Formula; Symmetry; System; Theory; Result; experiment
AsSbSeTe2; C2; -; PBE; "a 7.389 angstrom; lattice constant b 21.86 angstrom; length of lattice vector c 4.237 angstrom"; -
Si2CGe; P3m1; N substituting for C, 1 in 9; PBEsol; "a 3.438 angstrom; length of lattice vector c 5.894 angstrom; average bond length at the dopant site (4 nearest neighbors) 2.042 angstrom; change in cell volume per atom 0.490 %"; -
MgCuPI; Pmm2; Te substituting for P, 25% Te; PBE; "a 3.839 angstrom; lattice constant b 4.410 angstrom; length of lattice vector c 6.505 angstrom; average bond length at the dopant site (4 nearest neighbors) 2.707 angstrom; change in cell volume per atom 4.624 %"; -
TaGa3 intermetallic; -; (100) surface slab, thickness t ≈ 10 Å; PBEsol; "a 3.792 angstrom; lattice constant b 8.658 angstrom; mean distance to the closest neighbouring atom 2.678 angstrom; thickness d from the bottommost to the topmost atom 7.857 angstrom"; -
α-cristobalite-like CO2; P41212; -; PBE; "a 4.072 angstrom; length of lattice vector c 5.645 angstrom; density 3.124 g/cm^3; mean distance to the closest neighbouring atom 1.376 angstrom; minimum interatomic distance 1.376 angstrom"; CO2 (dry ice, Pa-3): density = 1560 kg/m³
nickel tin antimonide Ni3Sn2Sb2; C2/m; -; PBEsol; "a 12.10 angstrom; lattice constant b 4.022 angstrom; length of lattice vector c 5.301 angstrom; density 8.772 g/cm^3; mean distance to the closest neighbouring atom 2.575 angstrom; interaxial angle β in the conventional cell 105.4 deg"; -
ordered Ga0.5Al0.5N; P3m1; Ge replacing N (site 6 of 6), 1/24 substitution; r²SCAN; "a 3.161 angstrom; length of lattice vector c 15.65 angstrom; average bond length at the dopant site (4 nearest neighbors) 2.223 angstrom; change in cell volume per atom 3.527 %"; -
zirconium monotelluride; P-6m2; Ti replacing Zr, 12.5% Ti doping; PBE; "a 3.785 angstrom; length of lattice vector c 3.861 angstrom; average bond length at the dopant site (6 nearest neighbors) 2.870 angstrom; change in cell volume per atom -1.294 %"; -
Pt3S2Se4; C2/m; -; PBE+D3(BJ); "a 11.53 angstrom; lattice constant b 3.701 angstrom; length of lattice vector c 8.033 angstrom"; -
aluminum scandium indium nitride AlScInN3; P3m1; -; PBE; "a 3.151 angstrom; length of lattice vector c 7.690 angstrom"; -
magnesium cadmium zinc oxide MgCd2Zn3O6; P3m1; -; LDA; "a 3.290 angstrom; length of lattice vector c 16.33 angstrom"; -
low-temperature Ni3Sn2; -; -; PBEsol; "a 7.060 angstrom; lattice constant b 5.147 angstrom; length of lattice vector c 8.069 angstrom; density 9.367 g/cm^3; mean distance to the closest neighbouring atom 2.510 angstrom; minimum interatomic distance 2.472 angstrom"; a = 7.121, b = 5.193, c = 8.145 Å (powder XRD, on the paper's own axes)